First-principles data

Calculations on LiCaGdSn [F4̄3m, No. 216] with r²SCAN yield an enthalpy of formation of -0.48 eV atom⁻¹.

Calculations on Ta₃CoB₄ [Immm, No. 71] with PBE yield an enthalpy of formation of -0.55 eV atom⁻¹.

Calculations on Mn₂PtBe₃ [P6₃/mmc, No. 194] with r²SCAN yield an enthalpy of formation of -0.47 eV atom⁻¹.

With r2SCAN+D4, we obtain for (PHI₃)(PO₂I₂) [P1, No. 1] an enthalpy of formation of -0.53 eV atom⁻¹.

Calculations on CaZnGe [P63/mmc] with PBE yield an enthalpy of formation of -0.54 eV atom⁻¹.

Calculations on CsFeNiAs₂ [Pmma, No. 51] with r²SCAN yield an enthalpy of formation of -0.43 eV atom⁻¹.

Calculations on BeGeN₂ [Pmc2₁, No. 26] with HSE06 yield an enthalpy of formation of -0.69 eV atom⁻¹.

Calculations on Rb₃Na₂Ni₂F₁₂ [Cm, No. 8] with r2SCAN+U yield an enthalpy of formation of -2.50 eV atom⁻¹.

Calculations on HgPdV₂S₄ [C2/m, No. 12] with PBEsol yield an enthalpy of formation of -0.69 eV atom⁻¹.

With r2SCAN+U, we obtain for Ruddlesden-Popper Sr₃Co₂O₇ an enthalpy of formation of -2.11 eV atom⁻¹.

When As (γ, yellow, cubic) is measured, the formation enthalpy is 3.5 kcal/mol (298 K, relative to gray alpha As). Calculations on gray As [R-3m] with r2SCAN+rVV10 yield an enthalpy of formation of 0.00 eV atom⁻¹.

With r²SCAN, we obtain for LaIr₂SnGe [P4/nmm, No. 129] an enthalpy of formation of -0.80 eV atom⁻¹.

Calculations on face-centered cubic Ir with r²SCAN yield an enthalpy of formation of 0.00 eV atom⁻¹.

Calculations on KMnO₂ [I4̄2d, No. 122] with r2SCAN+rVV10 yield an enthalpy of formation of -1.92 eV atom⁻¹.

Calculations on Hf₃TiRe₂Ni₂ [P4̄m2, No. 115] with r²SCAN yield an enthalpy of formation of -0.40 eV atom⁻¹.

With r²SCAN, we obtain for Pb₃Ti₄F₁₈ [R3̄, No. 148] an enthalpy of formation of -3.20 eV atom⁻¹.

With r²SCAN, we obtain for CuZnFe₄O₈ [R3m, No. 160] an enthalpy of formation of -1.50 eV atom⁻¹.

With PBE, we obtain for BaCaPb [Pnma, No. 62] an enthalpy of formation of -0.60 eV atom⁻¹.

Calculations on LuSF [R3̄m, No. 166] with r²SCAN yield an enthalpy of formation of -3.23 eV atom⁻¹.

With r²SCAN, we obtain for Hf₄RuOs₃ [I4/mmm, No. 139] an enthalpy of formation of -0.80 eV atom⁻¹.

Calculations on Rb₂Sn₂O₃ [R3̄m, No. 166] with r²SCAN yield an enthalpy of formation of -1.57 eV atom⁻¹.

In the lab, MnB2 (P6/mmm) shows a formation enthalpy of -63.3 kJ/mol (298 K, solution calorimetry). With PBE, we obtain for AlB2-type MnB2 [P6/mmm] an enthalpy of formation of -0.30 eV atom⁻¹.

Calculations on Mn₂Cu₃Al [P6₃/mmc, No. 194] with r²SCAN yield an enthalpy of formation of -0.19 eV atom⁻¹.

With r2SCAN+rVV10, we obtain for KSiB₆P [R3m, No. 160] an enthalpy of formation of -0.09 eV atom⁻¹.

Calculations on RaCl₂ [P4/nmm, No. 129] with rev-vdW-DF2 yield an enthalpy of formation of -2.68 eV atom⁻¹.

With r²SCAN, we obtain for HfBe₆B₆ [R3̄m, No. 166] an enthalpy of formation of 0.26 eV atom⁻¹.

Calculations on Ti₂BS [R3̄m, No. 166] with r²SCAN yield an enthalpy of formation of -1.16 eV atom⁻¹.

Calculations on Cs₃AuSe [Pnma, No. 62] with PBE yield an enthalpy of formation of -0.73 eV atom⁻¹.

Calculations on EuIrSi₃ [I4mm, No. 107] with PBE yield an enthalpy of formation of -0.75 eV atom⁻¹.

With r²SCAN, we obtain for LiTi₂O₄ [Imm2, No. 44] an enthalpy of formation of -3.06 eV atom⁻¹.

Experiment gives B2O3 (phase not stated) a formation enthalpy of -1272.8 kJ/mol (298 K, crystalline). Calculations on B₂O₃ [Cc, No. 9] with r²SCAN yield an enthalpy of formation of -2.52 eV atom⁻¹.

Experimentally, MnAl (phase not stated) has a formation enthalpy of -43.4 kJ/mol. With PBE, we obtain for tau-MnAl [P4/mmm] an enthalpy of formation of -0.24 eV atom⁻¹.